Q: What does r2SCAN+U+rVV10 give for CsMnBrCl3 [R3]?
A: The largest atomic moment is 3.81 μB, the magnetisation is 0.25 T and the lead of parallel spins over the best other order is 26 meV per magnetic atom.

As measured, NaAlSiO4 (P32) has a volume of 13.44 Å³/atom (300 K, diffraction).
Task: estimate the r²SCAN result for NaAlSiO4 [I-4].
Answer: volume 13.3 Å³/atom

Task: estimate the r²SCAN result for Ag2NaF6 [No. 1].
Answer: density 4.23 g/cm³, energy above competing phases 77 meV/atom, cohesive energy 2.97 eV/atom and states at Fermi level 0.22 per eV per atom

Task: estimate the r2SCAN+rVV10 result for FeLiAs [No. 129].
Answer: density 4.93 g/cm³, energy above competing phases -56 meV/atom, cohesive energy 3.68 eV/atom and states at Fermi level 0.09 per eV per atom

Q: What does HSE06 give for Lu2GaAlO6 [Ibca]?
A: The calculated band gap is 5.50 eV.

Task: estimate the PBE result for VCrO4 [No. 65].
Answer: density 4.72 g/cm³, energy above competing phases 65 meV/atom, cohesive energy 5.80 eV/atom and states at Fermi level 0.34 per eV per atom

Q: What does r²SCAN give for GaHf2Sb3 [No. 115]?
A: The volume is 22.1 Å³/atom.

Task: estimate the r2SCAN+rVV10 result for PbSbF7 [P-1].
Answer: net moment 0.00 μB/atom

Q: What does r²SCAN give for Gd2OsO7 [P21]?
A: The net moment is 0.00 μB/atom.

Q: What does PBEsol+DMFT at 600 K, paramagnetic give for MnRb2Cl4 [No. 139] (double counting: following, kelvin: 600)?
A: The gap of the paramagnet by DMFT is 4.6 eV, the paramagnet's largest lasting local moment along one axis by DMFT is 4.9 μB and the largest instantaneous local moment along one axis by DMFT is 4.87 μB.

Q: What does r2SCAN+rVV10 give for LuGd3S6 [No. 51]?
A: The shear modulus is 25 GPa and the Young's modulus is 68 GPa.

As measured, BaZr(BO3)2 (R3c) has a volume of 13.07 Å³/atom (diffraction).
Q: What does r²SCAN give for BaZr(BO3)2 [R-3c]?
A: The volume is 13.2 Å³/atom.

Task: estimate the r²SCAN result for LuOF [No. 129].
Answer: energy of formation -4.04 eV/atom

Q: What does r2SCAN+rVV10 give for U3NaO8 [No. 189]?
A: The energy of formation is -3.36 eV/atom.

Measurements on LiCo6Ge6 (P6/mmm) find a volume of 13.12 Å³/atom (diffraction).
Task: estimate the PBE result for LiCo6Ge6 [P6/mmm].
Answer: volume 13.0 Å³/atom

Q: What does r2SCAN+rVV10 give for NiRbCl3 [No. 221]?
A: The calculated band gap is 2.01 eV.